DFT results

At the HSE06+D3 level, C<sub>6</sub>F<sub>15</sub>P (space group No. 148) (under an applied pressure of 1.5 GPa) shows a lattice constant a of 13.11 angstrom, a c of 10.27 angstrom, a calculated density of 2.527 g/cm³, a mean nearest-neighbour (NN) spacing of 1.364 angstrom, a distance from carbon to the closest atom in its first coordination shell of 1.328 angstrom and a distance from carbon to the furthest atom in its first coordination sphere of 1.354 angstrom. Experimentally, C6F15P (R-3) at ambient pressure has a = 13.459, c = 10.811 Å (100 K, diffraction).

At the r²SCAN+D3(BJ) level, C3H20N4O10 (space group Fmm2) shows a lattice constant a of 6.975 angstrom, a b-axis length of 15.76 angstrom, a c of 10.49 angstrom, a calculated density of 1.568 g/cm³ and a mean nearest-neighbour (NN) spacing of 1.091 angstrom. Measurements on C3H20N4O10 (Fmm2) find a = 7.192, b = 15.891, c = 10.491 Å (diffraction, on the paper's own axes).

At the r²SCAN level, L12 TiIr3 (space group Pm-3m) (at 4 GPa) shows a lattice constant a of 3.835 angstrom, a calculated density of 18.38 g/cm³, a mean nearest-neighbour (NN) spacing of 2.712 angstrom, a distance from iridium to the closest atom in its first coordination shell of 2.712 angstrom, a distance from iridium to the furthest atom in its first coordination sphere of 2.712 angstrom and a volumetric change of -1.213 %. As measured, TiIr3 (Pm-3m) at ambient pressure has a = 3.858 Å (diffraction).

At the r²SCAN level, Rh<sub>3</sub>Zn (space group No. 44) (-1.5% isotropic strain within the (100) plane) shows a lattice constant a of 2.756 angstrom, a b-axis length of 8.492 angstrom, a c of 4.593 angstrom, a calculated density of 11.56 g/cm³, a mean nearest-neighbour (NN) spacing of 2.606 angstrom and a distance from zinc to the closest atom in its first coordination shell of 2.607 angstrom.

At the HSE level, HfSiO4 (space group Cmmm) (-2.4% biaxial strain in the (010) plane) shows a lattice constant a of 6.145 angstrom, a b-axis length of 6.518 angstrom, a c of 2.875 angstrom, a calculated density of 7.805 g/cm³, a mean nearest-neighbour (NN) spacing of 1.800 angstrom and a distance from hafnium to the closest atom in its first coordination shell of 1.984 angstrom. Measurements on unstrained HfSiO4 (hafnon, zircon type, I41/amd) find a density of 7 g/cm³.

At the GGA-PBEsol level, Fe<sub>2</sub>N (space group No. 162) shows a lattice constant a of 4.661 angstrom, a c of 4.293 angstrom, a calculated density of 7.752 g/cm³, a mean nearest-neighbour (NN) spacing of 1.885 angstrom and a shortest distance between iron and a neighbouring atom of 1.884 angstrom. As measured, it has a = 4.787, c = 4.42 Å (diffraction). As measured, Fe2N (phase not stated) has a density of 7.08 g/cm³ (X-ray density).

At the r²SCAN level, moganite (SiO2) (space group C2/c) (+1.6% biaxial strain in the (010) plane) shows a lattice constant a of 14.03 angstrom, a b-axis length of 4.864 angstrom, a c of 8.863 angstrom, a calculated density of 2.544 g/cm³, a mean nearest-neighbour (NN) spacing of 1.613 angstrom and a distance from oxygen to the closest atom in its first coordination shell of 1.613 angstrom. Experimentally, unstrained SiO2 (hexagonal quartz-like) has a density of 2.65 g/cm³.

According to GGA-PBEsol, HfCo2Sn (space group P42/mmc) (no spin) has a lattice constant a of 6.120 angstrom, a c of 6.296 angstrom, a calculated density of 11.69 g/cm³ and a mean nearest-neighbour (NN) spacing of 2.659 angstrom. Measurements on HfCo2Sn (AlCu2Mn type, Fm-3m) find a density of 11.56 g/cm³ (X-ray density).

At the r²SCAN level, Cu4As6N12O (space group I-43m) (at 3 GPa) shows a lattice constant a of 8.327 angstrom, a calculated density of 5.107 g/cm³, a mean nearest-neighbour (NN) spacing of 1.830 angstrom, a distance from nitrogen to the closest atom in its first coordination shell of 1.780 angstrom, a distance from nitrogen to the furthest atom in its first coordination sphere of 2.008 angstrom and a volumetric change of -2.208 %.

According to GGA-PBEsol, CGaMnV (space group No. 187) has a lattice constant a of 2.891 angstrom, a c of 12.35 angstrom, a calculated density of 6.971 g/cm³ and a mean nearest-neighbour (NN) spacing of 2.125 angstrom.

At the r²SCAN level, WZr<sub>8</sub> (space group No. 139) (+0.5% isotropic strain within the (001) plane) shows a lattice constant a of 10.89 angstrom, a c of 3.383 angstrom, a calculated density of 7.562 g/cm³, a mean nearest-neighbour (NN) spacing of 2.971 angstrom, a distance from zirconium to the closest atom in its first coordination shell of 2.886 angstrom and a distance from zirconium to the furthest atom in its first coordination sphere of 3.795 angstrom.

At the r²SCAN level, TaMo3 (space group Immm) shows a lattice constant a of 3.187 angstrom, a b-axis length of 4.497 angstrom, a c of 18.02 angstrom, a calculated density of 12.06 g/cm³ and a mean nearest-neighbour (NN) spacing of 2.736 angstrom.

At the r²SCAN+rVV10 level, AsBGa<sub>4</sub>N<sub>4</sub> (space group No. 160) (under an applied pressure of 4 GPa) shows a lattice constant a of 2.985 angstrom, a c of 46.56 angstrom, a calculated density of 5.831 g/cm³, a mean nearest-neighbour (NN) spacing of 1.857 angstrom, a distance from boron to the closest atom in its first coordination shell of 1.495 angstrom and a distance from boron to the furthest atom in its first coordination sphere of 1.495 angstrom.

At the rev-vdW-DF2 level, HfW2O8 (space group P-3m1) (-1% biaxial strain in the (0001) plane) shows a lattice constant a of 5.850 angstrom, a c of 6.060 angstrom, a calculated density of 6.233 g/cm³, a mean nearest-neighbour (NN) spacing of 1.808 angstrom, a distance from oxygen to the closest atom in its first coordination shell of 1.746 angstrom and a distance from oxygen to the furthest atom in its first coordination sphere of 1.809 angstrom.

According to r²SCAN, B<sub>7</sub>NP<sub>6</sub> (space group No. 119) (-1.5% isotropic strain within the (001) plane) has a lattice constant a of 3.083 angstrom, a c of 31.03 angstrom, a calculated density of 3.102 g/cm³, a mean nearest-neighbour (NN) spacing of 1.888 angstrom, a distance from boron to the closest atom in its first coordination shell of 1.763 angstrom and a distance from boron to the furthest atom in its first coordination sphere of 1.927 angstrom.

At the r²SCAN level, CoMn<sub>2</sub>Si<sub>3</sub> (space group No. 65) shows a lattice constant a of 4.934 angstrom, a b-axis length of 8.284 angstrom, a c of 3.938 angstrom, a calculated density of 5.221 g/cm³, a mean nearest-neighbour (NN) spacing of 2.412 angstrom and a distance from cobalt to the closest atom in its first coordination shell of 2.410 angstrom.

According to r²SCAN, Al<sub>3</sub>As<sub>4</sub>Ga<sub>4</sub>N<sub>3</sub> (space group No. 44) (+1% isotropic strain within the (010) plane) has a lattice constant a of 3.705 angstrom, a b-axis length of 3.654 angstrom, a c of 35.58 angstrom, a calculated density of 4.838 g/cm³, a mean nearest-neighbour (NN) spacing of 2.196 angstrom and a distance from gallium to the closest atom in its first coordination shell of 2.042 angstrom.

According to HSE, AgAu<sub>2</sub>CsSe<sub>2</sub> (space group No. 12) (+0.8% isotropic strain within the (001) plane) has a lattice constant a of 10.39 angstrom, a b-axis length of 6.618 angstrom, a c of 6.109 angstrom, a calculated density of 6.284 g/cm³, a mean nearest-neighbour (NN) spacing of 2.681 angstrom and a distance from silver to the closest atom in its first coordination shell of 2.526 angstrom.

According to r²SCAN+D3(BJ), NbPt<sub>3</sub>S<sub>3</sub>Se<sub>5</sub> (space group No. 156) (uniaxial strain ε = +2.25% along [0001]) has a lattice constant a of 3.590 angstrom, a c of 22.68 angstrom, a calculated density of 7.670 g/cm³, a mean nearest-neighbour (NN) spacing of 2.479 angstrom, a distance from sulfur to the closest atom in its first coordination shell of 2.409 angstrom and a distance from sulfur to the furthest atom in its first coordination sphere of 2.410 angstrom.

According to r²SCAN, Sc4SiGe3 (space group Cm) (Cm order) has a lattice constant a of 8.026 angstrom, a b-axis length of 7.484 angstrom, a c of 5.406 angstrom, a calculated density of 4.689 g/cm³ and a mean nearest-neighbour (NN) spacing of 2.655 angstrom.

According to HSE, BiLaRb<sub>2</sub>S<sub>4</sub> (space group No. 10) (under an applied pressure of 2 GPa) has a lattice constant a of 7.225 angstrom, a b-axis length of 4.176 angstrom, a c of 7.917 angstrom, a calculated density of 4.721 g/cm³, a mean nearest-neighbour (NN) spacing of 2.951 angstrom and a distance from bismuth to the closest atom in its first coordination shell of 2.827 angstrom.

According to r²SCAN, IrNiCu2Ag3 (space group Cm) has a lattice constant a of 9.366 angstrom, a b-axis length of 2.697 angstrom, a c of 7.867 angstrom, a calculated density of 11.73 g/cm³, a mean nearest-neighbour (NN) spacing of 2.571 angstrom and a conventional-cell β of 90.94 °.

According to HSE06+D3, C<sub>4</sub>Cl<sub>6</sub>Ge<sub>2</sub>O<sub>4</sub>Ru (space group No. 14) (under an applied pressure of 2 GPa) has a lattice constant a of 8.063 angstrom, a b-axis length of 9.698 angstrom, a c of 11.16 angstrom, a calculated density of 2.828 g/cm³, a mean nearest-neighbour (NN) spacing of 1.661 angstrom and a distance from oxygen to the closest atom in its first coordination shell of 1.130 angstrom. Experiment gives C4Cl6Ge2O4Ru (P21/c) b = 10.025 Å (X-ray diffraction, on the paper's own axes).

According to r²SCAN, spinel CoFe<sub>2</sub>O<sub>4</sub> (under an applied pressure of 6 GPa) has a lattice constant a of 8.359 angstrom, a calculated density of 5.336 g/cm³, a mean nearest-neighbour (NN) spacing of 1.960 angstrom, a distance from iron to the closest atom in its first coordination shell of 2.019 angstrom, a distance from iron to the furthest atom in its first coordination sphere of 2.019 angstrom and a volumetric change of -2.925 %. Experimentally, CoFe2O4 (Fd-3m) at ambient pressure has a density of 5300 kg/m³ (literature input to plate model). Experimentally, CoFe2O4 (spinel, Fd-3m) at ambient pressure has a = 8.38 Å (298 K).

According to r²SCAN, Lu<sub>2</sub>MoW (space group No. 99) has a lattice constant a of 3.281 angstrom, a c of 8.011 angstrom, a calculated density of 12.13 g/cm³, a mean nearest-neighbour (NN) spacing of 2.841 angstrom, a distance from lutetium to the closest atom in its first coordination shell of 2.985 angstrom and a distance from lutetium to the furthest atom in its first coordination sphere of 3.683 angstrom.

At the GGA-PBEsol level, Si3C2Ge (space group Cm) (+0.75% biaxial strain in the (001) plane) shows a lattice constant a of 17.51 angstrom, a b-axis length of 3.257 angstrom, a c of 5.888 angstrom, a calculated density of 3.773 g/cm³, a mean nearest-neighbour (NN) spacing of 1.977 angstrom and a distance from carbon to the closest atom in its first coordination shell of 1.882 angstrom.

At the r²SCAN level, Nb<sub>2</sub>O<sub>10</sub>TaV (space group No. 8) shows a lattice constant a of 7.624 angstrom, a b-axis length of 7.509 angstrom, a c of 6.867 angstrom, a calculated density of 5.179 g/cm³, a mean nearest-neighbour (NN) spacing of 1.853 angstrom and a conventional-cell β of 109.6 °.

At the GGA-PBEsol level, La2MnIr2 (space group C2/m) shows a lattice constant a of 7.075 angstrom, a b-axis length of 8.807 angstrom, a c of 4.191 angstrom, a calculated density of 11.28 g/cm³, a mean nearest-neighbour (NN) spacing of 2.730 angstrom and a conventional-cell β of 126.1 °.

At the r²SCAN level, Co<sub>2</sub>FeNPd (space group No. 123) shows a lattice constant a of 3.769 angstrom, a c of 3.897 angstrom, a calculated density of 8.825 g/cm³ and a mean nearest-neighbour (NN) spacing of 2.053 angstrom.

At the r²SCAN level, CCuN<sub>2</sub> (space group No. 166) (uniaxial strain ε = -4.5% along [0001]) shows a lattice constant a of 3.231 angstrom, a c of 13.33 angstrom, a calculated density of 4.280 g/cm³, a mean nearest-neighbour (NN) spacing of 1.449 angstrom, a distance from nitrogen to the closest atom in its first coordination shell of 1.228 angstrom and a distance from nitrogen to the furthest atom in its first coordination sphere of 1.228 angstrom.

At the GGA-PBEsol level, AlAu<sub>5</sub>Mn (space group No. 123) shows a lattice constant a of 4.209 angstrom, a c of 6.784 angstrom, a calculated density of 14.74 g/cm³ and a mean nearest-neighbour (NN) spacing of 2.652 angstrom.

According to r²SCAN, Ga2PSb (space group P3m1) (P3m1 order with 50% unlike pairs) has a lattice constant a of 4.084 angstrom, a c of 13.52 angstrom, a calculated density of 4.970 g/cm³ and a mean nearest-neighbour (NN) spacing of 2.443 angstrom.